DFT results

Calculations on CsMg4Bi3 (space group P4/mmm, no. 123) with r2SCAN+SOC yield a volume of 33.9 Å³/atom.
Calculations on Ni2CuAl (space group Fmmm) with r2SCAN-L yield a volume of 11.4 Å³/atom.
Calculations on La4Mg3Ga (space group R-3m, no. 166) (+3% [1-100] uniaxial strain) with r2SCAN+SOC yield a volume of 30.5 Å³/atom.
Calculations on CdSnAsSb (space group R3m, no. 160) (+4.5% [0001] uniaxial strain) with BLYP yield a volume of 36.0 Å³/atom.
With r2SCAN, we obtain for Sr6Ag3AlSn2 (space group C2, no. 5) a volume of 33.2 Å³/atom.
With PBEsol, we obtain for ZnGa2STe2Se (space group P1, no. 1) (-0.8% biaxial strain parallel to (100)) a volume of 25.7 Å³/atom.
With r2SCAN, we obtain for Cu3AsO2Se2 (space group C2, no. 5) a volume of 16.0 Å³/atom.
With vdW-DF3-opt1, we obtain for Al2Ga2P2BiSb (space group Pmm2, no. 25) a volume of 25.2 Å³/atom.
With r2SCAN, we obtain for Hg2MnZnS2Se2 (space group P1, no. 1) (-1.5% biaxial strain parallel to (001)) a volume of 24.3 Å³/atom.
With PBEsol, we obtain for LaLuS2 (space group R3m) a volume of 21.8 Å³/atom.
Calculations on NiTaF6 (space group Fm-3m) with PBEsol (remark: doubtful) yield a volume of 16.4 Å³/atom.
Calculations on CaAgCuSi2 (space group I-4m2, no. 119) (pressurized to 3 GPa) with HISS yield a volume of 17.2 Å³/atom.
Calculations on Cs2FCl (space group R-3m) with PBEsol yield a volume of 32.8 Å³/atom.
Calculations on Ca2Zn2SiAl (space group P-6m2, no. 187) with PET-OMAD-S (machine-learned potential) yield a volume of 21.0 Å³/atom.
With r2SCAN, we obtain for MnP-type ZrTe (space group Pnma, no. 62) a volume of 24.8 Å³/atom. Experimentally, it has a volume of 24.20 Å³/atom (293 K, diffraction).
Calculations on Cs2AuH5 (space group I4mm, no. 107) with r2SCAN yield a volume of 23.2 Å³/atom.